## TaMoN$_2$ [P-3m1], (10-10) facet, thickness t = 5.0 Å
PBEsol results
work function φ: 4.67 eV

## Ca$_2$N [R-3m], (11-20) facet, thickness t = 8.9 Å
r²SCAN results
work function φ: 2.27 eV
experiment: Ca2N (R-3m): work function 3.5 eV (photoemission)

## PtCu$_3$ [Pm-3m], (111) facet, thickness t = 10.8 Å
PBEsol results
work function φ: 5.04 eV

## fluorite-type CoSi$_2$ [Fm-3m], (111) facet, thickness t = 18.4 Å
r²SCAN results
work function φ: 5.23 eV
experiment: CoSi2 (Fm-3m): work function 4.77 eV (photoemission in ultrahigh vacuum)

## GeTiO$_3$, Al atom occupying a Ge lattice site in a sheet, 1/6 substitution
PBEsol results
remark: doubtful
work function φ: 4.38 eV

## fcc Ca, (110) facet, thickness t = 7.8 Å
PBE+D3(BJ) results
work function φ: 2.76 eV
experiment: Ca (Fm-3m): work function 2.9 eV (photoelectric, photocathode table)

## fcc Co, (001) facet, thickness t = 14.1 Å
PBE results
work function φ: 4.63 eV
experiment: Co (fcc, Fm-3m): work function 5 eV

## As [Cmce], sheet, 4 layers
PBE+D3(BJ) results
work function φ: 4.16 eV
experiment: As (R-3m): work function 4.72 eV (photoelectric)